First-principles data

BaPtBiO₆ (space group No. 149), uniaxial strain ε = -0.5% along [112̄0]
functional: MS2
density of states within about 0.2 eV of the Fermi level: 0.880 states/eV per atom

D019 MoRh₃ (space group No. 194)
functional: r2SCAN
volume: 14.0 Å³/atom
experiment: volume 14.02 Å³/atom (diffraction)

Bi2PbSnO6 (space group R-3)
functional: PBEsol
lowest optical phonon at the zone centre (negative if imaginary): 59.31 cm⁻¹
mean electronic relative permittivity: 5.997
mean lattice thermal conductivity at 300 K: 2.155 W/(m K)
lattice thermal conductivity across the c axis at 300 K: 2.323 W/(m K)
lattice thermal conductivity along the c axis at 300 K: 1.819 W/(m K)
mean lattice thermal conductivity at 300 K with a single isotope of each element: 2.157 W/(m K)

BaCa₈As₆ (space group No. 148)
functional: MACE-MPA-0 (machine-learned potential)
volume: 30.3 Å³/atom

W₂GaC (space group No. 194), under an applied pressure of 4.5 GPa
functional: r2SCAN
lattice constant a: 3.030 Å
lattice constant c: 13.06 Å
density: 14.37 g/cm³
mean distance to the nearest neighbour: 2.264 Å
shortest distance from C to its first shell of neighbours: 2.112 Å
longest distance from C to its first shell of neighbours: 2.112 Å

ZrTi2RuN4 (space group R3m)
functional: PET-OMAD-S (machine-learned potential)
elastic constant C44: 173.6 GPa
Poisson's ratio (Hill average): 0.270
longitudinal speed of sound in a polycrystal: 7.893 km/s
transverse speed of sound in a polycrystal: 4.431 km/s
elastic Debye temperature: 683.1 K

W2P (space group I4/mcm), on the lattice of W2B
functional: HSE06
lowest optical phonon at the zone centre (negative if imaginary): 151.6 cm⁻¹

Mo₃CuAl₄ (space group No. 123)
functional: r2SCAN
density of states within about 0.2 eV of the Fermi level: 0.542 states/eV per atom